{"formula": "delta-rubidium lead iodide", "xc": "DFT-PBEsol", "formation energy [eV/atom]": -1.17}
{"formula": "Ba₂ZrTiO₆", "sg": "P4mm", "xc": "DFT-PBEsol", "formation energy [eV/atom]": -3.31}
{"formula": "TiGePTe₂", "sg": "R3m", "case": "2D form, layer number N = 1", "xc": "r²SCAN+D3(BJ)-ATM", "formation energy [eV/atom]": -0.33}
{"formula": "CoNi", "sg": "R-3m", "xc": "DFT-PBEsol", "formation energy [eV/atom]": 0.01}
{"formula": "BN", "sg": "F-43m", "xc": "DFT-PBEsol", "formation energy [eV/atom]": -1.38, "experiment": "formation enthalpy = -266.9 kJ/mol (powder, 298.15 K, fluorine bomb calorimetry)"}
{"formula": "Si₂GeC", "sg": "I2₁2₁2₁", "xc": "SCAN", "formation energy [eV/atom]": 0.24}
{"formula": "Cd₂PCl", "sg": "P3m1", "xc": "DFT-PBEsol", "formation energy [eV/atom]": -0.33}
{"formula": "Cd₃SSeTe", "sg": "P3m1", "xc": "MS2", "remark": "doubtful: it includes the strain energy of another functional's geometry", "formation energy [eV/atom]": -0.51}
{"formula": "Cd₅Zn₃S₄Se₄", "sg": "Cm", "xc": "DFT (r2SCAN)", "formation energy [eV/atom]": -0.78}
{"formula": "Li2CuW2O8", "sg": "P-1", "xc": "DFT-PBE", "formation energy [eV/atom]": -1.95}
{"formula": "WHf2MoS5Se3", "sg": "Pm", "xc": "DFT (r2SCAN)", "remark": "doubtful: it includes the strain energy of another functional's geometry", "formation energy [eV/atom]": -1.03}
{"formula": "TiPtSi2", "sg": "Pmn21", "xc": "DFT-PBEsol", "remark": "doubtful: it includes the strain energy of another functional's geometry", "formation energy [eV/atom]": -0.64}
{"formula": "ZrTa₄C₅", "sg": "C2/m", "xc": "DFT (r2SCAN)", "remark": "doubtful: it includes the strain energy of another functional's geometry", "formation energy [eV/atom]": -0.82}
{"formula": "ZrTi₂TaSi₈", "sg": "Pmm2", "xc": "SCAN", "formation energy [eV/atom]": -0.47}
{"formula": "Ge2Bi2Te5", "sg": "Cm", "xc": "DFT-PBE", "remark": "doubtful: it includes the strain energy of another functional's geometry", "formation energy [eV/atom]": -0.10, "experiment": "Ge2Bi2Te5 (P-3m1): formation enthalpy = -210 kJ/mol (powder, 298 K, EMF of concentration cells)"}
{"formula": "Ca4Sb2Se", "sg": "P-6m2", "xc": "PET-OMat-S (machine-learned potential)", "formation energy [eV/atom]": -1.16}
{"formula": "Ta2VNb3C6", "sg": "C2/m", "xc": "DFT-PBEsol", "formation energy [eV/atom]": -0.61}
{"formula": "B1 cesium chloride", "xc": "PBEsol+D3(BJ)", "formation energy [eV/atom]": -2.15, "experiment": "CsCl (Pm-3m): formation enthalpy = -106.6 kcal/mol (298 K)"}
{"formula": "Sr₄Ca₄Sn₃Ge", "sg": "Pm", "xc": "PET-OMat-S (machine-learned potential)", "formation energy [eV/atom]": -0.66}
{"formula": "MgCd₄HgSe₃S₃", "sg": "Cm", "xc": "DFT-PBEsol", "formation energy [eV/atom]": -0.63}
{"formula": "GeBi₂Te₄", "sg": "R-3m", "case": "2D form, layer number N = 1", "xc": "PET-MAD-S 1.6 (machine-learned potential)", "remark": "doubtful: it includes the strain energy of another functional's geometry", "formation energy [eV/atom]": -0.20}
{"formula": "FeCo₂O₄ spinel", "xc": "DFT-PBEsol", "formation energy [eV/atom]": -1.10}
{"formula": "niobium tetrabromide", "sg": "C2/m", "xc": "r²SCAN+D3(BJ)-ATM", "formation energy [eV/atom]": -1.28}
{"formula": "WMoSSe3", "sg": "Pmn21", "xc": "PET-OMAD-S+D3(BJ) (machine-learned potential)", "formation energy [eV/atom]": -0.73}
{"formula": "Sr₅Sb₃O₁₂", "sg": "P-1", "xc": "DFT-PBE", "formation energy [eV/atom]": -2.23}
{"formula": "Sc2Cd2InGaC4", "sg": "I-42m", "xc": "MACE-MPA-0 (machine-learned potential)", "formation energy [eV/atom]": 0.72}
{"formula": "LaLuY₂O₆", "sg": "Pm", "xc": "vdW-DF", "remark": "doubtful: it includes the strain energy of another functional's geometry", "formation energy [eV/atom]": -3.81}
{"formula": "TiNbGe₂Si₂", "sg": "F222", "xc": "PET-OMAD-S (machine-learned potential)", "formation energy [eV/atom]": -0.56}
{"formula": "Pb₂Sn₂Te₃Se", "sg": "I4/mmm", "xc": "DFT-PBEsol", "formation energy [eV/atom]": -0.34}
{"formula": "IrPtGeSi", "sg": "Pmn2₁", "xc": "DFT-PBEsol", "formation energy [eV/atom]": -0.62}
{"formula": "spodumene (LiAlSi₂O₆)", "xc": "revPBE", "remark": "doubtful: it includes the strain energy of another functional's geometry", "formation energy [eV/atom]": -2.63, "experiment": "formation enthalpy = -3053.5 kJ/mol (α-spodumene, 298.15 K)"}
{"formula": "MgTa2O6", "sg": "P42/mnm", "xc": "SevenNet-l3i5 (machine-learned potential)", "formation energy [eV/atom]": -2.86}